When MgO2 (space group Pa-3) is calculated with PET-OMat-S (machine-learned potential), the volume is 9.8 Å³/atom.
When chalcopyrite copper aluminium disulphide is calculated with r²SCAN (remark: without LO-TO splitting), the highest zone-center phonon is 442 cm-1. In experiments on it, the highest zone-centre phonon is 446 cm⁻¹ (single crystal, 300 K, Raman scattering).
We ran r²SCAN on Hg2SeTe (space group Pmn21) and found that its volume is 32.4 Å³/atom.
We ran WC on RbK2LaBr6 (space group R3) (-1% biaxial strain in the (0001) plane) and found that its energy relative to the unstrained cell is 0.536 meV/atom and its mean in-plane stress, positive in tension is -0.212 GPa.
We ran r²SCAN+rVV10 on MnCo<sub>5</sub>Ni<sub>2</sub> (space group I4/mmm) and found that its volume is 11.0 Å³/atom.
We ran PBEsol on In3Al2N4As (space group R3m) (-3% biaxial strain in the (10-10) plane) and found that its lowest optical phonon at the zone centre (negative if imaginary) is 36.17 cm⁻¹.
We ran PET-OMat-S+D3(BJ) (machine-learned potential) on BeZn<sub>2</sub>S<sub>3</sub> (space group R3m) and found that its elastic constant C44 is 33.33 GPa, its Poisson's ratio (Hill average) is 0.292, its longitudinal speed of sound in a polycrystal is 5.992 km/s, its transverse speed of sound in a polycrystal is 3.245 km/s and its elastic Debye temperature is 414.5 K.
We ran r²SCAN on Mn<sub>6</sub>SSe<sub>2</sub>Te<sub>3</sub> (space group Pm) (remark: not the ground state) and found that its volume is 28.3 Å³/atom.
When tetragonal silver gallium disulfide (-1.2% uniaxial strain along [110]) is calculated with HSE06, the lattice constant a is 5.734 Å, the lattice constant c is 10.55 Å, the density is 4.626 g/cm³, the mean distance to the nearest neighbour is 2.356 Å, the shortest distance from S to its first shell of neighbours is 2.288 Å and the longest distance from S to its first shell of neighbours is 2.566 Å. Experiment gives unstrained AgGaS2 (I-42d) a = 5.755 Å. Experiment gives unstrained AgGaS2 (chalcopyrite, I-42d) a density of 4.72 g/cm³ (X-ray).
When double perovskite Ba<sub>2</sub>CdTeO<sub>6</sub> is calculated with mBEEF, the formation energy is -2.21 eV/atom.
When La<sub>3</sub>Zn<sub>3</sub>Si<sub>2</sub>Ge (space group R32) is calculated with PET-OMAD-S (machine-learned potential), the volume is 21.9 Å³/atom.
When 2H-WTe2 (space group P63/mmc) is calculated with r²SCAN+rVV10, the lattice constant a is 3.539 Å, the lattice constant c is 14.21 Å, the density is 9.460 g/cm³, the mean distance to the nearest neighbour is 2.723 Å and the mean distance from Te to its 3 nearest neighbours is 2.723 Å. In the lab, WTe2 (orthorhombic, Pmn21) shows a density of 9.43 g/cm³ (298 K).
When NbMo (space group Cmm2) is calculated with HSE06 (remark: doubtful: it includes the strain energy of another functional's geometry), the formation energy is -0.07 eV/atom.
We ran PBEsol on Y<sub>3</sub>FeNi<sub>2</sub> (space group P4/mmm) and found that its density of states within about 0.2 eV of the Fermi level is 0.673 states/eV per atom, its shear modulus (Hill average) is 41.44 GPa, its Young's modulus (Hill average) is 108.7 GPa, its elastic constant C11 is 173.0 GPa, its elastic constant C12 is 50.01 GPa and its elastic constant C13 is 63.65 GPa.
We ran PET-OMAD-S (machine-learned potential) on TiMo<sub>2</sub>TaSi<sub>4</sub> (space group Pmm2) (+3% uniaxial strain along [010]) and found that its energy relative to the unstrained cell is 9.300 meV/atom and its uniaxial stress, positive in tension is 7.597 GPa.
We ran r²SCAN on CaCdAl<sub>8</sub>O<sub>14</sub> (space group C2) (+1.5% uniaxial strain along [010]) (remark: without LO-TO splitting) and found that its highest zone-center phonon is 921 cm-1.
We ran PET-OMat-S (machine-learned potential) on Zr2Ni2AlSb (space group I-42d) and found that its shear modulus (Hill average) is 72.15 GPa, its Young's modulus (Hill average) is 180.9 GPa, its elastic constant C11 is 240.1 GPa, its elastic constant C12 is 65.60 GPa, its elastic constant C13 is 63.35 GPa and its elastic constant C33 is 235.0 GPa.
When HfZrCS (space group P-6m2) is calculated with LDA, the formation energy is -1.56 eV/atom.
We ran LDA (VWN) on Ta<sub>3</sub>Si<sub>2</sub> (space group P4/mbm) and found that its density of states within about 0.4 eV of the Fermi level is 0.534 states/eV per atom.
When ordered Cd<sub>0.8</sub>Hg<sub>0.2</sub>Se<sub>0.2</sub>Te<sub>0.8</sub> (space group I-4) (+2.4% uniaxial strain along [110]) is calculated with HSE06, the calculated band gap is 1.09 eV.
When Ti4S2Se5Te (space group P3m1) (on the lattice of Hf4S2Se5Te) is calculated with r²SCAN+D3(BJ) (remark: without LO-TO splitting), the highest zone-center phonon is 298 cm-1.
When ordered Zr<sub>0.25</sub>Ti<sub>0.75</sub>Se<sub>2</sub> (space group Cm) is calculated with PBEsol, the bulk modulus is 70 GPa.
We ran rev-vdW-DF2+U on CuMn<sub>2</sub>As<sub>2</sub>O<sub>8</sub> (space group P-1) and found that its magnetic moment is 0.85 μB/atom.
When MgHf<sub>3</sub>N<sub>4</sub> (space group Pm-3m) is calculated with HSE06, the Poisson's ratio (Hill average) is 0.212, the longitudinal speed of sound in a polycrystal is 6.711 km/s, the transverse speed of sound in a polycrystal is 4.058 km/s and the elastic Debye temperature is 595.8 K.
We ran r²SCAN on Mg<sub>2</sub>AgAlSe<sub>4</sub> (space group I-42m) (+2.4% biaxial strain in the (001) plane) (remark: without LO-TO splitting) and found that its highest zone-center phonon is 352 cm-1.
We ran r²SCAN+rVV10 on NiC2N2SeS (space group Cm) and found that its calculated band gap is 1.07 eV.
When Li<sub>2</sub>CdSiSe<sub>2</sub>STe (space group Cm) (+2.4% biaxial strain in the (001) plane) is calculated with TASK, the calculated smallest direct gap is 2.859 eV.
We ran GAM on MgLa<sub>2</sub>Y (space group P4mm) and found that its density of states within about 0.2 eV of the Fermi level is 1.750 states/eV per atom and its mean Fermi velocity is 2.033 10⁵ m/s.
When In<sub>2</sub>TeS<sub>4</sub> (space group I4/m) is calculated with PET-OMAD-S (machine-learned potential), the elastic constant C44 is 13.30 GPa, the Poisson's ratio (Hill average) is 0.186, the longitudinal speed of sound in a polycrystal is 3.070 km/s, the transverse speed of sound in a polycrystal is 1.906 km/s and the elastic Debye temperature is 213.7 K.
We ran SOGGA on Cd<sub>2</sub>Hg<sub>4</sub>STe<sub>5</sub> (space group P3m1) (+0.5% uniaxial strain along [1-100]) (remark: without LO-TO splitting) and found that its highest zone-center phonon is 264 cm-1.
When potassium hexafluoroosmate(V) (space group R-3m) is calculated with r²SCAN+D3(BJ), the volume is 14.8 Å³/atom. Measurements on KOsF6 (R-3) find a volume of 15.14 Å³/atom (diffraction).
When Al<sub>3</sub>NPAs (space group P3m1) (+2% uniaxial strain along [1-100], other dimensions held) is calculated with HSE06, the energy relative to the unstrained cell is 3.350 meV/atom and the uniaxial stress, positive in tension is 2.509 GPa.